DFT results

Compound; Symmetry; Functional; Modulus of rigidity [GPa]; Young modulus [GPa]; experimental value
Rb2Zn3S4; Ibam, No. 72; r2SCAN+rVV10; 19; 49; -
Ti2NiAl3; P4/mmm; DFT (r2SCAN); 86; 213; -
Sr2AgZn; Amm2; DFT (r2SCAN); 12; 31; -
Cs3P2I9; P-3m1, No. 164; r2SCAN+rVV10; 10; 24; -
Mg2Zn3SeS4; Imm2, No. 44; DFT (r2SCAN); 28; 73; -
Sc2CuGa3; Pmm2, No. 25; r2SCAN+rVV10; 68; 166; -
LaZr5N4; C2/m, No. 12; DFT (r2SCAN); 92; 234; -
Mg7WBe8Si16P32; I-4, No. 82; DFT (r2SCAN); 52; 130; -
Ta3Al; Cmcm, No. 63; r2SCAN+rVV10; 84; 220; -
Th3Pd5-type Er3Si5; -; DFT (r2SCAN); 70; 165; -
Y3Co3Si7; Amm2, No. 38; DFT (r2SCAN); 64; 166; -
UB4; P4/mbm, No. 127; DFT (r2SCAN); 189; 423; shear modulus = 191.6 GPa (polycrystal, resonant ultrasound), Young's modulus = 441.3 GPa (293 K)